Calculated properties

## Ba2YGaTe5 (Cmc21)
vdW-DF2 results
cell volume per atom: 39 A^3/atom
measured: volume 34.73 Å³/atom (153 K, diffraction)

## O₄VYb (I4₁/amd, No. 141)
revPBE results
net magnetic moment μ: 0.2 μB per atom

## scheelite-type CaMoO₄
HSE06 results
remark: of the electrons alone, at long wavelengths
refraction index: 1.87
linear birefringence: 6.11e-05
measured: refractive index 1.97 (powellite, at 589 nm, anisotropic crystal), size of the birefringence 0.011 (powellite, at 589 nm)

## c-In₂O₃, at the r2SCAN geometry
G₀W₀@r²SCAN results
calculated VBM–CBM gap: 2.9 eV
measured: band gap 2.8 eV (cubic)

## Ag₂Gd (I4/mmm, No. 139)
revPBE results
formation energy per atom: -0.3 eV per atom

## BaFe₂Se₃ (Pnma, No. 62)
r²SCAN results
longitudinal sound velocity: 3.34 km/s
speed of sound (shear): 1.82 km/s
Debye characteristic temperature: 204 K
measured: Debye temperature 183 K (polycrystal, calorimetric, T^3 term of a T^3 + T^5 fit to low-temperature heat capacity)

## Al₂Li₃ (R-3m, No. 166)
vdW-DF2 results
a-axis length: 4.484 Å
cell length c: 14.105 Å
measured: a = 4.482, c = 14.18 Å (powder X-ray diffraction)

## BrFPb (P4/nmm, No. 129)
AM05 results
calculated E_g (direct): 2.54 eV

## hcp Tb
rev-vdW-DF2 results
polycrystalline shear modulus G: 24.2 GPa
isotropic modulus of elasticity E: 60.9 GPa
aggregate Poisson's ratio: 0.258
C11: 73.4 GPa
C12: 23.1 GPa
C13: 25.0 GPa
measured: shear modulus 22.1 GPa (α, 298 K), Young's modulus 55.7 GPa (CRC handbook value), Poisson's ratio 0.264, C11 69.24 GPa (α, close-packed hexagonal, single crystal, 300 K), C12 24.98 GPa (α, close-packed hexagonal, single crystal, 300 K), C13 22.99 GPa (single crystal, 295 K, ultrasonic pulse superposition)

## BiISe (Pnma, No. 62)
HSE06 results
cell volume per atom: 35 A^3/atom
measured: volume 32.34 Å³/atom (293 K, diffraction)

## zircon-type ScPO4 (I41/amd)
AM05 results
remark: without LO-TO splitting
highest phonon wavenumber at q = 0 (without LO–TO splitting): 1062 cm^-1

## CeCoIn5 (P4/mmm)
r²SCAN0 results
net magnetic moment μ: 0.1 μB per atom

## In₄Te₃ (Pnnm, No. 58)
PBE0 results
a-axis length: 12.938 Å
length of lattice vector b: 16.241 Å
cell length c: 4.432 Å
measured: a = 12.749 Å (single crystal, single-crystal X-ray diffraction, on the paper's own axes)

## Ag₂GeIn₂Se₆ (Cc, No. 9)
r²SCAN+D4 results
cell volume per atom: 26 A^3/atom
measured: volume 25.76 Å³/atom (diffraction)

## chalcopyrite CuGaS₂
revPBE+D3, under hydrostatic pressure results
B_0: 87 GPa
measured: bulk modulus 97 GPa

## F₃MnNa (Pnma, No. 62)
HSE06 results
a-axis length: 5.770 Å
length of lattice vector b: 8.020 Å
cell length c: 5.547 Å
measured: a = 5.747, b = 8.004, c = 5.548 Å (diffraction, on the paper's own axes)

## MoPt2-type VPt2 (Immm)
PBE results
a-axis length: 2.742 Å
length of lattice vector b: 3.822 Å
cell length c: 8.419 Å
measured: a = 2.73, b = 3.8, c = 8.323 Å (diffraction, on the paper's own axes)

## AlClO (Pmmn, No. 59)
MS2 results
a-axis length: 3.141 Å
length of lattice vector b: 3.623 Å
cell length c: 8.309 Å
measured: a = 3.61, b = 3.62, c = 7.67 Å (diffraction, on the paper's own axes)

## hexagonal AlO₃Y
SCAN results
calculated VBM–CBM gap: 4.3 eV

## Mn₂Ti Laves phase
SCAN results
a-axis length: 4.932 Å
cell length c: 7.809 Å
measured: a = 4.831, c = 7.939 Å (MgZn2 type, X-ray diffraction)

## Cl₄OW (I4, No. 79)
PBEsol results
cell volume per atom: 25 A^3/atom
measured: volume 23.94 Å³/atom (diffraction)

## CdEuGeSe₄ (Ama2, No. 40), cell and ions relaxed in r2SCAN+rVV10
CAM-B3LYP results
calculated E_g (direct): 4.50 eV
measured: band gap 2.25 eV

## A15 Nb₃Pb (Pm-3n, No. 223)
PET-OMATPES (a learned potential that was trained on r²SCAN), at its own relaxed structure and not DFT's results
formation energy per atom: 0.0 eV per atom
measured: formation enthalpy -41.6 kJ/mol, or -0.1078 eV/atom (high-temperature direct synthesis calorimetry)

## diamond cubic Si (Fd-3m), on the r2SCAN structure
r²SCAN with independent particles and HSE06's gap, where absorption reaches 1 per μm results
remark: by direct transitions alone, 2.17 eV above the indirect gap
calculated optical bandgap (E_g^opt): 3.31 eV
measured: band gap 1.12 eV (cubic, 298 K)

## sulvanite (Cu₃S₄V)
r²SCAN, harmonic results
remark: without LO-TO splitting
highest phonon wavenumber at q = 0 (without LO–TO splitting): 452 cm^-1

## PS₄Tl₃ (Pnma, No. 62)
PBEsol results
cell volume per atom: 26 A^3/atom
measured: volume 26.53 Å³/atom (diffraction)

## CaFeO₆Si₂ (C2/c, No. 15)
BLYP results
spin contribution to the Fe magnetic moment: 3.42 μB

## Ba8Sn4S15 (Pca21), on the r2SCAN+rVV10 structure
HSE06 results
calculated E_g (direct): 2.86 eV
measured: band gap 2.31 eV (orthorhombic)

## T′-CuNd₂O₄ (I4/mmm, No. 139)
PET-OMat, harmonic, on a structure that the potential relaxed and DFT didn't results
remark: without LO-TO splitting
highest phonon wavenumber at q = 0 (without LO–TO splitting): 493 cm^-1
measured: highest zone-centre phonon 510 cm⁻¹ (single crystal, 300 K, infrared reflectance)

## beta-K2SO4-type O₄SeTl₂
BEEF-vdW results
remark: it relaxed far from the starting structure
formation energy per atom: -0.9 eV per atom
measured: formation enthalpy -635.8 kJ/mol (298.15 K, solubility measurements)

## cubic spinel Ga₂O₄Zn, crystal structure from r2SCAN with D4 dispersion
r²SCAN results
remark: of the electrons alone, at long wavelengths
refraction index: 1.96
linear birefringence: 0.000
measured: refractive index 1.948 (spinel, single crystal, at 600 nm, ellipsometry)

## CaGa₂O₄ (Pna2₁, No. 33)
HSE06 results
static relative permittivity: 11
measured: CaGa2O4 (phase not stated): static permittivity 10.6 (ceramic, at microwave frequency, sintered at 1275 C)